AgIn2PSe2 (I-4m2, no. 119) was studied in HSE06, where its cell parameter a equals 4.204 Å, its lattice parameter c equals 18.59 Å, its theoretical density equals 5.320 g cm⁻³, its average nearest-neighbor distance ⟨dNN⟩ equals 2.594 Å, its shortest P–X distance (X in the first shell) equals 2.557 Å and its longest P–neighbour distance in the first coordination sphere equals 2.557 Å.
Within r2SCAN, Ti2RuMoN2 (Imm2) is found to have a density of states within about 0.2 eV of the Fermi energy of 0.352 states/eV per atom, a ħω_p (directional average) of 3.290 eV and a (ρλ)_avg over directions of 17.77 10⁻¹⁶ Ω m².
Within r2SCAN, RhPb2 (Fm-3m, no. 225) is found to have a volume of 24.1 A^3/atom. Experiment gives RhPb2 (I4/mcm) a volume of 21.64 Å³/atom (diffraction).
InGaAlSbP4 (Pm, no. 6) was studied in r2SCAN, where its theoretical density equals 4.074 g cm⁻³, its average nearest-neighbor distance ⟨dNN⟩ equals 2.415 Å, its cell parameter a equals 6.709 Å, its b-axis length equals 3.972 Å, its lattice parameter c equals 7.651 Å and its conventional unit cell angle β equals 114.0 °.
Within PBEsol, CaNi4S6O2 (R-3m, no. 166) (remark: doubtful: the cell and its end members may not have kept one structure) is found to have an alloy formation enthalpy from the R-3m parent compounds CaNi4O8 and CaNi4S8 of 129.3 meV per atom.
Within PBEsol, ordered CaGa2Se1.5S2.5 (Pm, no. 6) is found to have a static dielectric constant κ of 12.1.
Co2Ni2GeTi (P4mm, no. 99) was studied in r2SCAN (remark: doubtful: it relaxed to a cell whose proportions differ from the given one's by over 8%), where its density of states within about 0.2 eV of the Fermi energy equals 1.035 states/eV per atom, its C11 equals 175.2 GPa, its C12 equals 241.9 GPa, its C13 equals 171.8 GPa, its C33 equals 213.9 GPa and its C44 equals 71.30 GPa.
Y2ScInO (P4/mmm, no. 123) was studied in MACE-MPA-0 (machine-learned potential), where its bulk modulus B0 equals 77 GPa.
MgPb2SnSe4 (C2/m, no. 12) was studied in PBEsol, where its minimum optical phonon frequency ω_min at the Γ point (imaginary modes negative) equals 48.20 cm-1, its average lattice thermal conductivity at 300 K equals 1.208 W/(m·K) and its direction-averaged lattice contribution to the thermal conductivity at 300 K with every element isotopically pure equals 1.210 W/(m·K).
Within r2SCAN, BaMgAsBr (P4/nmm) (-2% biaxial strain in the (110) plane) is found to have an E_strain of 5.676 meV per atom and an avg. in-plane stress (+ = tension) of -1.593 GPa.
MoGeSi (Cmmm, no. 65) was studied in HISS+SOC, where its density of states within about 0.2 eV of the Fermi energy equals 0.046 states/eV per atom.
Within WC, CsN2 (I4/mmm, no. 139) (using the CsO2 cell parameters) is found to have a ρ0λ within the basal plane of 19.82 10⁻¹⁶ Ω m² and a ρλ along the c-axis of 11.31 10⁻¹⁶ Ω m².
Within PBEsol, ordered Zn0.5Cd0.5Ga2O4 (F-43m, no. 216) is found to have a polycrystalline shear modulus in the Voigt-Reuss-Hill approximation of 64.48 GPa, a Hill Young's modulus EH of 172.6 GPa, a maximum zone-centre vibrational frequency of the computational cell of 737.3 cm-1, an alloy formation enthalpy from the Fd-3m parent compounds ZnGa2O4 and CdGa2O4 of 14.21 meV per atom, a ν_VRH of 0.339 and a longitudinal wave velocity of the polycrystalline aggregate of 6.466 km s⁻¹.
ZrTaPd10 (C2/m, no. 12) was studied in PBEsol, where its Debye temperature from elastic constants equals 350.6 K.
Within PBEsol, TiMnRhGe (F-43m, no. 216) (-1.6% isotropic strain within the (001) plane) is found to have an E_strain of 8.993 meV per atom and an avg. in-plane stress (+ = tension) of -6.681 GPa.
Within r2SCAN, tin sesquioxide (Sn2O3) (P21/c, no. 14) (-0.75% isotropic strain within the (001) plane) is found to have a cell parameter a of 7.345 Å, a b-axis length of 5.362 Å, a lattice parameter c of 7.716 Å, a theoretical density of 6.825 g cm⁻³, an average nearest-neighbor distance ⟨dNN⟩ of 2.072 Å and a shortest Sn–X distance (X in the first shell) of 2.036 Å.